Simulation summary

Sc2CI2 (P-3m1); HSE06+D3; atomic volume: 23.3 Å³ per atom
Hf3PtS2Se6 (P2/m, no. 10), uniaxial strain ∥ [010]: -1%; r²SCAN+D3(BJ); atomic volume: 23.5 Å³ per atom
SnS2 (Fd-3m), at 1 GPa; PET-MAD-S 1.6+D3(BJ) (machine-learned potential); atomic volume: 22.6 Å³ per atom
Ti2Al3Pt3 (R-3m); EAM (force field); atomic volume: 16.0 Å³ per atom
In (indium) (I4/mmm, no. 139), uniaxial strain ∥ [001]: +2%; r2SCAN; atomic volume: 26.5 Å³ per atom; vs lab value: unstrained In (I4/mmm): volume 26.14 Å³/atom (diffraction)
NbRh2Cu3Al2 (P3m1); PBEsol; atomic volume: 14.3 Å³ per atom
C2N2Se (Cmce), at 8 GPa; rVV10; atomic volume: 15.2 Å³ per atom; vs lab value: C2N2Se (Pbca) at ambient pressure: volume 18.94 Å³/atom (200 K, diffraction)
La6In2GaGe (F222); HSE12; atomic volume: 30.3 Å³ per atom